Computed values

ordered Mg₀.₇₅Hg₀.₂₅Te in P4̄3m, no. 215, under uniaxial strain of +1.5% in the [001] direction by AM05 => energy relative to the unstrained cell 0.494 meV/atom, uniaxial stress, positive in tension 0.319 GPa
Ta₄NbW intermetallic in C2/m, no. 12, -0.8% equibiaxial strain in (010) by DFT-r2SCAN => volume 17.5 Å³/atom
potassium tantalum nitride KTaN₂ in I4̄2d, no. 122 by DFT-PBEsol => hole mass (harmonic mean over directions) 0.944 m_e, shear modulus (Hill average) 28.48 GPa, Young's modulus (Hill average) 73.31 GPa, elastic constant C11 113.8 GPa, elastic constant C12 25.04 GPa
rhombohedral BiFeO₃ in R3c, no. 161, under uniaxial strain of -0.5% in the [0001] direction by DFT-PBEsol => lowest optical phonon at the zone centre (negative if imaginary) 90.32 cm⁻¹
ordered In₀.₇₅Ga₀.₂₅Sb₀.₂₅P₀.₂₅As₀.₅ in Cm, no. 8 by LAK => calculated band gap 0.00 eV
MgSc2In in P4/mmm by DFT-r2SCAN (remark: without LO-TO splitting) => highest zone-center phonon 270 cm-1
CdO in Fm-3m by DFT-HSE06 => volume 13.0 Å³/atom [measured: volume 12.94 Å³/atom (diffraction)]
B₅Al₂P₄As₃ in R3m, no. 160 by DFT-r2SCAN => volume 14.9 Å³/atom